Computed values

Formula & Space group & Case & expt. & Method & Remark & Result \\
\hline
Li(H$_2$SeO$_3$)(HSeO$_3$) & No. 7 & - & optical gap 4.9 eV (single crystal, 293 K, optical absorption edge) & HSE & - & calculated smallest direct band-gap energy E$_g$,dir 6.06 eV \\
orthorhombic SiS2 & Ibam & - & - & RPBE & it relaxed far from the starting structure & calculated E$_{gap}$ 3.25 eV \\
C15 TaV$_2$ & - & - & - & r²SCAN & - & stiffness matrix element C33 268 GPa; stiffness matrix element C44 25.6 GPa; stiffness matrix element C66 25.6 GPa \\
Lu$_5$Sn$_3$ & No. 193 & - & - & vdW-DF-cx & - & unit-cell parameter a 8.657 Å; length of lattice vector c 6.282 Å \\
Ga$_4$SnSe$_7$ & No. 7 & structure relaxed with r2SCAN+rVV10 & band gap 2.55 eV (monoclinic, single crystal) & HSE06 with spin-orbit coupling & - & calculated E$_{gap}$ 2.58 eV \\
AgIO$_3$ & No. 29 & - & band gap 3.4 eV (approximate value) & r²SCANh & - & calculated smallest direct band-gap energy E$_g$,dir 3.70 eV \\
higher manganese silicide Mn$_{15}$Si$_{26}$ & - & - & volume 12.18 Å³/atom (diffraction) & vdW-DF2 & - & average volume per atom 12.7 A^3/atom \\
AgInTe$_2$ & No. 122 & - & a = 6.42, c = 12.59 Å (chalcopyrite, 298 K) & GGA-PBE & - & unit-cell parameter a 6.567 Å; length of lattice vector c 12.993 Å \\
Li$_2$SO$_4$·H$_2$O & No. 4 & at the r2SCAN geometry & - & HISS & - & calculated E$_{gap}$ 8.76 eV \\
rock-salt RbCl & No. 225 & - & a = 6.55 Å & revPBE+D3 & - & unit-cell parameter a 6.666 Å \\
Cs$_4$Ge(P$_2$Se$_6$)$_2$ & No. 29 & - & a = 14.327, b = 7.62, c = 24.63 Å (293 K, diffraction, on the paper's own axes) & revPBE+D3 & - & unit-cell parameter a 14.259 Å; b 7.506 Å; length of lattice vector c 24.517 Å \\
InAgCs2Cl6 double perovskite & - & - & - & HSE06+D3 & - & calculated E$_{gap}$ 2.47 eV \\